Simulation summary

* Cd₂SeS [P4̄m2, No. 115]: r²SCAN V/N 27 Å3/atom
* scandium indium nitride (Sc₂InN₃) [P4/mmm, No. 123]: r2SCAN+rVV10 V/N 12 Å3/atom
* scandium aluminum bismuth oxide (ScAl₂BiO₆) [R3, No. 146]: PBE V/N 11 Å3/atom
* wurtzite cadmium sulphide: PET-OMat-S (machine-learned potential) V/N 26 Å3/atom [experimental value: volume 25.12 Å³/atom (diffraction)]